DFT results

## Pb2ZrSnO6 (I4/m), at 16 GPa
DFT-PBEsol results
mean atomic volume: 12.6 Å³ per atom

## ZrTi5N6 (C2/m), -1.2% uniaxial strain along [100]
DFT-PBE results
mean atomic volume: 10.0 Å³ per atom

## Th2Cu (I4/mcm)
PET-OMat-S (machine-learned potential) results
mean atomic volume: 25.7 Å³ per atom
experimental value: volume 26.00 Å³/atom (diffraction)

## Ti2Te3 (P-31c)
DFT-PBEsol results
mean atomic volume: 23.8 Å³ per atom

## NiNb2O6 (P-1)
PET-OMat-S (machine-learned potential) results
mean atomic volume: 13.0 Å³ per atom
experimental value: NiNb2O6 (Pbcn): volume 11.16 Å³/atom (diffraction)

## Ta2O5 (Cmmm)
DFT (LDA) results
mean atomic volume: 13.6 Å³ per atom
experimental value: Ta2O5 (Pmmm): volume 12.73 Å³/atom (diffraction)

## WSi2 (Fddd)
DFT-PBE results
mean atomic volume: 15.8 Å³ per atom
experimental value: WSi2 (I4/mmm): volume 13.48 Å³/atom (diffraction)

## Sr4ScNbSe8 (C2/m)
MACE-MPA-0 (machine-learned potential) results
mean atomic volume: 29.4 Å³ per atom

## YAlPAs (Pmm2), at 1 GPa
PET-OMat-S (machine-learned potential) results
mean atomic volume: 26.6 Å³ per atom

## Co3Pd (Imm2), FM state
DFT-PBEsol results
mean atomic volume: 11.6 Å³ per atom

## GaAl2P2As (Cm)
DFT-PBE results
mean atomic volume: 21.7 Å³ per atom

## ordered Ta0.75Nb0.25C (Pmmm), uniaxial strain ∥ [001]: +0.75%
DFT-PBE results
mean atomic volume: 11.3 Å³ per atom

## KLiPb2Cl6 (P4/mmm)
PET-MAD-S 1.6 (machine-learned potential) results
mean atomic volume: 35.9 Å³ per atom

## hexagonal WC (P-6m2), -0.5% biaxial strain in the (0001) plane
DFT-PBEsol results
mean atomic volume: 10.2 Å³ per atom
experimental value: unstrained WC (P-6m2): volume 10.32 Å³/atom (diffraction)

## ordered Ge0.25Si0.75 (C2/m), at 2 GPa
Tersoff (force field) results
mean atomic volume: 20.2 Å³ per atom

## Hf2CP (R-3m)
DFT-PBE results
mean atomic volume: 15.1 Å³ per atom

## CsCl-type MgAg
SCAN results
mean atomic volume: 17.7 Å³ per atom
experimental value: volume 18.00 Å³/atom (diffraction)

## 4H-SiC, ε_biax = +1.2% in the (0001) plane
DFT-PBE results
mean atomic volume: 10.7 Å³ per atom
experimental value: unstrained SiC (R3m): volume 10.35 Å³/atom (diffraction)

## Y6AlC2Pb (P4/mmm)
WC results
mean atomic volume: 22.7 Å³ per atom

## cubic AlBiO3, at 10 GPa
AM05 results
mean atomic volume: 10.1 Å³ per atom

## Sr2AlBiO6 (P4/mmm)
DFT-PBEsol results
mean atomic volume: 12.9 Å³ per atom

## IrNi3Si8 (P4/mmm)
DFT-r2SCAN results
mean atomic volume: 13.5 Å³ per atom

## Be2Zn3S4Se (R3m)
DFT-PBE results
mean atomic volume: 18.5 Å³ per atom

## A-type Y2O3 (P-3m1)
PW91 results
mean atomic volume: 13.8 Å³ per atom
experimental value: Y2O3 (Ia-3): volume 14.91 Å³/atom (diffraction)

## Ga3ScO6 (R3), ordered R3 structure with 39% unlike-atom pairs
MACE-MPA-0+D3(BJ) (machine-learned potential) results
mean atomic volume: 10.3 Å³ per atom

## K2Si4O9 (P-1)
MACE-MPA-0 (machine-learned potential) results
mean atomic volume: 16.8 Å³ per atom
experimental value: K2Si4O9 (P63/m): volume 12.00 Å³/atom (diffraction)

## ordered InSe0.25S0.75 (P1), ε_biax = -1.5% in the (001) plane
PET-OMAD-S+D3(BJ) (machine-learned potential) results
mean atomic volume: 21.6 Å³ per atom

## Ba2La3Ni3Si4 (P-62m)
DFT-PBE results
mean atomic volume: 25.0 Å³ per atom

## ordered Hf0.5Zr0.5W2 (F-43m), ε_biax = +3% in the (001) plane
DFT-PBE results
mean atomic volume: 19.1 Å³ per atom

## SnO2 (C222_1)
DFT-PBE results
mean atomic volume: 23.5 Å³ per atom
experimental value: SnO2 (P42/mnm): volume 11.91 Å³/atom (diffraction)

## SrCaAl2O6 (P4/mmm), at 6 GPa
DFT-PBE results
mean atomic volume: 10.5 Å³ per atom

## Ba2ZrTiS6 (P-3m1), ε_biax = -1.2% in the (11-20) plane
rev-vdW-DF2 results
mean atomic volume: 23.9 Å³ per atom